DFT (r2SCAN) predicts that Co3Ni2Si10 [No. 12] (under uniaxial strain of -2% in the [001] direction) has a V/N of 12.5 Å3/atom.
PET-OMat-S (machine-learned potential) predicts that Pb2TiMnO6 [No. 123] has a c44 of 94.23 GPa.
MACE-MPA-0 (machine-learned potential) predicts that BaPd2P2 [No. 139] (input structure in space group I4/mmm) has a lowest zone-center optical phonon frequency (negative if imaginary) of 28.06 1/cm.
rev-vdW-DF2 predicts that SnCd3Se2Te2 [P4mm] (+1% biaxial strain in the (001) plane) has a relative change in the (001) interplanar spacing of -0.545 %.
DFT (r2SCAN) gives SrPbTi2O6 [No. 121] a theoretical band gap of 2.30 eV. In the lab, Pb0.5Sr0.5TiO3 (alloy) shows an optical gap of 3.55 eV (film).
MACE-MPA-0 (machine-learned potential) predicts that BaCoPdAs2 [No. 119] (remark: not the ground state) has a B_0 of 54 GPa.
PET-OMat-S (machine-learned potential) predicts that CeB6 [No. 221] has a V/N of 10.0 Å3/atom. Measurements on it find a volume of 10.12 Å³/atom (165 K, diffraction).
DFT (PBEsol) gives vacancy-ordered double perovskite Cs2SnBr6 an a-axis lattice constant of 10.81 Å, a mass density of 4.547 g/cm3 and a ⟨d_NN⟩ of 2.890 Å. As measured, it has a = 10.8 Å.
DFT (PBEsol) gives SnSiC2 [No. 156] (P3m1-ordered, unlike-pair fraction 25%) an a-axis lattice constant of 3.322 Å, a unit-cell edge length c of 10.93 Å, a mass density of 5.430 g/cm3 and a ⟨d_NN⟩ of 1.974 Å.
PBE+D3(BJ) predicts that WVS2Te2 [No. 156] has a formation energy from the elements of -0.56 eV atom⁻¹.
DFT (PBEsol) predicts that cinnabar HgTe has a lowest zone-center optical phonon frequency (negative if imaginary) of 20.85 1/cm.
DFT (PBEsol) gives Si2N2O [No. 44] a lowest zone-center optical phonon frequency (negative if imaginary) of 160.1 1/cm, an average ε_∞ of 3.373 and a static refractive index n(0) averaged over directions of 1.837. Experimentally, Si2N2O (sinoite, Cmc21) has a refractive index of 1.855 (at 589 nm, middle principal value).
PET-OMat-S+D3(BJ) (machine-learned potential) predicts that Y3Sc2InN6 [No. 10] has a formation energy from the elements of -1.61 eV atom⁻¹.
DFT (PBE) predicts that GaBi [No. 221] has a density of electronic states g(E) within roughly 0.2 eV on either side of the Fermi level of 0.584 states/eV per atom.
DFT (PBEsol) gives In4AlP2As3 [No. 119] a V/N of 25.9 Å3/atom.
DFT (PBEsol) gives SrMg3 [P63/mmc] (+1.5% biaxial strain in the (0001) plane) a density of electronic states g(E) within roughly 0.2 eV on either side of the Fermi level of 0.697 states/eV per atom and a mean biaxial stress (tension positive) of 0.731 GPa.